1. cubic antiperovskite Sr3BiN: r2SCANh computed electronic band gap 1.07 eV; vs lab value: optical gap = 0.89 eV (at an unstated temperature, by diffuse reflectance, on a powder)
2. Cd7Zn8SnTe12Se4 (P1): HSEsol computed electronic band gap 0.92 eV
3. Ba7Nb4MoO20 (P3m1): hybrid DFT (HSE06) computed electronic band gap 4.25 eV
4. yttrium hafnium fluoride (YHfF7) (P21, monoclinic): DFT (r2SCAN) computed electronic band gap 7.59 eV
5. calcium indium bromide (CaInBr3) (Cmcm, orthorhombic): r2SCAN+rVV10 computed electronic band gap 3.28 eV
6. lanthanum lutetium oxide (LaLuO2) (R-3m, rhombohedral): hybrid DFT (HSE06) computed electronic band gap 0.00 eV
7. magnesium zinc selenide (Mg3ZnSe4) (Pmn21, orthorhombic): r2SCAN+rVV10 computed electronic band gap 2.96 eV
8. TlPbCuAs2S5 (P-1): DFT (r2SCAN) computed electronic band gap 1.48 eV
9. calcium zinc oxide (CaZn3O4) (Cm, monoclinic): B3LYP computed electronic band gap 3.26 eV
10. rock-salt BaO, start: r²SCAN: GW (G₀W₀@r2SCAN) computed electronic band gap 3.85 eV; vs lab value: band gap = 4.2 eV (single crystal)
11. barium rhodium silicide (BaRh3Si2) (Imma, orthorhombic): DFT (r2SCAN) computed electronic band gap 0.00 eV
12. α-CdCrO4: hybrid DFT (HSE06) computed electronic band gap 3.53 eV